Q: What does PET-MAD-S 1.6 (machine-learned potential) give for Sr3PBr3 [Pm-3m]?
A: The Hill shear modulus is 20.28 GPa, the Young's modulus (Voigt–Reuss–Hill average) is 50.35 GPa, the c11 is 80.97 GPa, the c12 is 8.21 GPa, the c44 is 13.42 GPa and the VRH Poisson's ratio is 0.241.

Q: What does HSE06 give for HfNbC [Pmn21]?
A: The heat of formation is -0.7 eV per atom.

Task: estimate the PBEsol result for CdZn4Se4Te [R3m] (-1.6% biaxial strain in the (11-20) plane) (remark: without LO-TO splitting).
Answer: highest optical phonon frequency at Γ 235 cm^-1

Task: estimate the PBEsol result for ZnGaAlS2O2 [C2] (under biaxial strain of -1% in the (001) plane).
Answer: elastic strain energy 1.746 meV/atom and average in-plane stress (tensile positive) -1.741 GPa

Q: What does PBEsol give for dihafnium sulfide (Hf2S) [P63/mmc] (+2.4% [11-20] uniaxial strain)?
A: The lowest ω_opt(Γ) (< 0 if imaginary) is 74.39 cm^-1.

Q: What does r2SCAN give for TaW4Nb [Cmm2]?
A: The volume is 17 Å^3/atom.

Q: What does r2SCAN give for In7P6Sb [R3m]?
A: The heat of formation is -0.3 eV per atom.

Q: What does LDA give for Pb3Ta2O8 [R-3m] (remark: doubtful: it includes the strain energy of another functional's geometry)?
A: The heat of formation is -2.2 eV per atom.

Q: What does PBEsol give for HgZn4Te5 [Imm2] (remark: without LO-TO splitting)?
A: The highest optical phonon frequency at Γ is 188 cm^-1.

Q: What does PBEsol give for SrMg2PtZn [I4mm]?
A: The lowest ω_opt(Γ) (< 0 if imaginary) is 82.63 cm^-1, the phonon-limited in-plane resistivity ρab at room temperature is 15.00 micro-ohm cm, the phonon resistivity ρph parallel to c at room temperature is 13.32 micro-ohm cm, the λ is 0.328 and the electron mean free path (EMFP) at room temperature is 10.79 nm.

Q: What does r2SCAN give for LaNiO2 [P4/mmm] (under biaxial strain of -2.4% in the (001) plane)?
A: The density of electronic states g(E) within roughly 0.2 eV on either side of the Fermi level is 0.131 states/eV per atom, the spin polarization near EF is 52.06 % and the largest local magnetic moment (spin contribution) is 0.868 μ_B.

Q: What does PBEsol give for Y2NBi [P4/nmm] (+1% biaxial strain in the (110) plane)?
A: The density of electronic states g(E) within roughly 0.2 eV on either side of the Fermi level is 0.105 states/eV per atom, the elastic strain energy is 2.553 meV/atom and the average in-plane stress (tensile positive) is 1.777 GPa.

Task: estimate the PET-OMat-S (machine-learned potential) result for Sc4C2SbAs [P-6m2].
Answer: lowest ω_opt(Γ) (< 0 if imaginary) 71.56 cm^-1

Task: estimate the RPA@r2SCAN result for hafnium monosilicide (HfSi) [P63/mmc].
Answer: heat of formation -0.1 eV per atom
Experimentally, HfSi (Pnma) has a formation enthalpy of -34 kcal/mol, or -0.737 eV/atom (298 K, listed as formation energy).

Q: What does DD-RSH-CAM give for Cs4AuHCl2 [P2/m]?
A: The calculated minimum direct energy gap is 4.954 eV.

Task: estimate the LDA result for rock salt sodium fluoride [Fm-3m] (under biaxial strain of +3% in the (111) plane, other dimensions fixed).
Answer: calculated VBM–CBM gap 6.0 eV
In experiments on unstrained NaF (Fm-3m), the band gap is 11.5 eV.